| Compound | Symmetry | Theory | Remark | Result | expt. |
|---|---|---|---|---|---|
| tin triphosphide | R-3m | PBE | - | mass density 4.06 g/cc; energy relative to competing phases -13 meV/atom; cohesive energy E$_{c}$ 3.44 eV atom⁻¹; N(E$_{F}$) 0.23 per eV per atom | density = 4.1 g/cm³ (273 K) |
| Ca2LaTl | I-4 | r²SCAN+rVV10 | - | atomic volume 35.6 A^3/atom | - |
| Bi2S3 | Pnma | PBEsol | - | heat of formation -0.36 eV atom⁻¹ | formation enthalpy = -143.1 kJ/mol (298 K, tabulated standard enthalpy of formation) |
| K$_{2}$ZnMnF$_{6}$ | Fm-3m | r²SCAN | - | heat of formation -2.92 eV atom⁻¹ | - |
| HfTa$_{2}$B$_{7}$ | C2/m | r²SCAN | - | atomic volume 9.1 A^3/atom | - |
| Gd$_{2}$CoAl$_{3}$ | P6$_{3}$/mmc | r²SCAN | - | atomic volume 19.2 A^3/atom | - |
| Cu$_{3}$Mn$_{2}$O$_{6}$ | C2/m | r²SCAN | the magnetic order is undecided | maximum local moment m$_{max}$ 2.38 μB; magnetization 0.00 T; energy of the lowest non-ferromagnetic order relative to the ferromagnetic state -0.9 meV per magnetic atom | - |
| caesium copper trichloride | C2/c | r²SCAN+rVV10 | - | atomic volume 26.3 A^3/atom | CsCuCl3 (P6122): volume = 26.94 Å³/atom (diffraction) |